KCdSb (P4/nmm): calculated and measured properties

### Lattice thermal conductivity at 300 K
| source | value | notes |
|---|---|---|
| measured | 0.82 W/(m K) | thermal conductivity, polycrystal, 300 K, less the electrons' part |
| r²SCAN+rVV10 | 1.7 W/(m K) | calculated |

### Longitudinal speed of sound
| source | value | notes |
|---|---|---|
| measured | 2.688 km/s | tetragonal, ceramic, 300 K, ultrasonic echometer |
| r²SCAN+D4 | 3.077 km/s | calculated |
| DFT (PBEsol) | 2.951 km/s | calculated |
| r²SCAN+rVV10 | 3.1 km/s | calculated |
| PET-OMAD-S (machine-learned potential) | 2.858 km/s | calculated |

### Lattice constant a
| source | value | notes |
|---|---|---|
| measured | 4.778 Å | tetragonal, powder XRD |
| r2SCAN meta-GGA | 4.824 Å | calculated |
| DFT (PBEsol) | 4.776 Å | calculated |

### Lattice constant c
| source | value | notes |
|---|---|---|
| measured | 8.277 Å | tetragonal, powder XRD |
| r2SCAN meta-GGA | 8.283 Å | calculated |
| DFT (PBEsol) | 8.193 Å | calculated |

### Transverse speed of sound
| source | value | notes |
|---|---|---|
| measured | 1.565 km/s | tetragonal, ceramic, 300 K, ultrasonic echometer |
| r²SCAN+D4 | 1.712 km/s | calculated |
| PET-OMAD-S (machine-learned potential) | 1.619 km/s | calculated |
| DFT (PBEsol) | 1.645 km/s | calculated |
| r²SCAN+rVV10 | 1.72 km/s | calculated |

### Mean speed of sound
| source | value | notes |
|---|---|---|
| measured | 1.736 km/s | polycrystal |
| r²SCAN+rVV10 | 1.92 km/s | calculated |